At the r2SCAN level, Ti₂SiWC₄ (space group P3m1) shows a mass per unit volume of 5.994 g cm⁻³, a mean nearest-neighbour (NN) spacing of 1.972 Å, an a-axis lattice constant of 3.233 Å, a lattice constant c of 10.89 Å and an average W-site bond length (4 nearest neighbors) of 2.011 Å.
According to SCAN, Mn₂B (space group I4/mcm) (at 8 GPa) has a density of states N(E) averaged over approximately EF ± 0.2 eV of 0.746 states/eV per atom.
At the BEEF-vdW level, BaLuP2O8 (space group P-3m1) shows an atomic volume of 16.3 A^3/atom.
According to r²SCAN+SOC, LuGa₂ (space group P6/mmm) has a density of states N(E) averaged over approximately EF ± 0.2 eV of 0.325 states/eV per atom and a mean Fermi speed of 7.832 10⁵ m/s.
According to MACE-MPA-0 (machine-learned potential), Hf₃ZrC₂Te₂ (space group P3m1) has a heat of formation of -0.92 eV/atom.
At the PBEsol level, Pt₂Ni₃IrAl₆ (space group Amm2) shows an atomic volume of 12.9 A^3/atom.
According to LDA, LiICl₂ (space group P6₃/mmc) (remark: doubtful: the gap is so narrow that the bands may be inverted) has an average electron effective mass of 0.48 m_0.
At the r²SCAN+rVV10 level, ScGeSbSe₄ (space group R3m) ((0001) plane strained biaxially by +0.8%) shows a total energy per atom referenced to zero strain of 0.982 meV/atom and a mean in-plane stress σ∥ (positive = tensile) of 0.795 GPa.
According to PET-OMat-S (machine-learned potential), ZnTaNbSb₃ (space group I2₁2₁2₁) has a lowest zone-centre optic mode frequency (negative when imaginary) of 78.69 cm^-1.
At the PBEsol level, Fr₂TeCl₆ (space group Fm3̄m) shows a directional harmonic mean hole mass ⟨1/mh*⟩⁻¹ of 2.200 m_0, a shear modulus (VRH average) of 5.89 GPa, a Hill Young's modulus EH of 14.96 GPa, an elastic modulus C11 of 17.07 GPa and an elastic modulus C12 of 7.66 GPa.
At the PBEsol level, In₃GaSb₄ (space group I4̄2m) (-1% [110] uniaxial strain) shows an atomic volume of 32.9 A^3/atom.
At the r2SCAN level, HfAlNbN₃ (space group P3m1) shows an atomic volume of 10.4 A^3/atom.
At the r2SCAN level, Ir₂Ge₃ (space group C2/c) shows a mass per unit volume of 11.33 g cm⁻³, a mean nearest-neighbour (NN) spacing of 2.414 Å, an a-axis lattice constant of 11.23 Å, a lattice constant b of 5.540 Å, a lattice constant c of 6.885 Å and a β angle of the conventional unit cell of 124.5 degrees.
At the PET-OMat-S (machine-learned potential) level, V₉Cr₄ (space group R3̄m) shows a shear modulus (VRH average) of 48.78 GPa, a Hill Young's modulus EH of 134.0 GPa, an elastic modulus C11 of 255.9 GPa, an elastic modulus C12 of 131.1 GPa, an elastic modulus C13 of 147.3 GPa and an elastic modulus C33 of 224.8 GPa.
According to evGW@r²SCAN, Sr₂Pb₃O₈ (space group C2/m) (cell parameters taken from Sr₂Sn₃O₈) has a computed direct band gap of 3.751 eV.
According to PBEsol, Mg₂AsP₇ (space group P1) (-1% [001] uniaxial strain) has a total energy per atom referenced to zero strain of 0.669 meV/atom and a uniaxial stress (tension positive) of -1.056 GPa.
At the PET-OMat-S+D3(BJ) (machine-learned potential) level, C6H12N3OP (space group R3m) shows an atomic volume of 7.6 A^3/atom. Measurements on it find a volume of 7.89 Å³/atom (diffraction).
According to PBEsol+DMFT, BaMnSb2O8 (space group C2/m) (on the lattice of BaMnAs2O8) has a highest long-lived on-site d-electron moment in the paramagnetic (PM) phase of 2.914 μ_B and a max. d-shell μ_inst of 3.116 μ_B.
According to GW (G0W0@PBEsol), AuCl₃ (space group P2₁/c) (at 0.5 GPa) has a computed direct band gap of 2.846 eV.
At the SCAN level, PbBi2Ta2O9 (space group I4/mmm) shows an average electron effective mass of 0.46 m_0.
According to HSE06, PtBiSn₆ (space group R3̄) has a density of states N(E) averaged over approximately EF ± 0.2 eV of 0.490 states/eV per atom.
At the HSE12 level, Hf₂PtSe₄Te₂ (space group Cm) shows a computed energy gap of 1.01 eV.
According to PBEsol, BaSrZrMnO₆ (space group F4̄3m) (120° magnetic spiral) has a computed energy gap of 1.52 eV.
At the PBEsol level, ZnWO4 (space group P2/c) (-2% biaxial strain in the (010) plane) shows an average electron effective mass of 1.16 m_0.